Calculated properties

compound, symmetry, system, functional, remark, volume per atom [Å3/atom], lab value
cubic perovskite CaCoO3, -, at a pressure of 12 GPa, MACE-MPA-0 (machine-learned potential), -, 10, -
orthorhombic WTiC2, Pmm2, -, PBEsol, -, 10, -
BeZnTe2, P-4m2, -, SevenNet-l3i5 (machine-learned potential), -, 26, -
2H-CuGaO2, P63/mmc, -, PBEsol, -, 11, CuGaO2 (R-3m): volume 11.32 Å³/atom (diffraction)
hexagonal-diamond germanium, P63/mmc, -, PBE, -, 24, "Ge (Fd-3m): volume 22.64 Å³/atom (298 K, diffraction)"
β-lead(IV) oxide, -, -1% [001] uniaxial strain, PBE, -, 15, unstrained PbO2 (P42/mnm): volume 13.87 Å³/atom (diffraction)
rock-salt SnTe, Fm-3m, -, PET-OMat-S (machine-learned potential), -, 33, volume 31.45 Å³/atom (diffraction)
rhombohedral antimony, -, at a pressure of 6 GPa, PBEsol, doubtful, 26, Sb (R-3m) at ambient pressure: volume 30.20 Å³/atom (diffraction)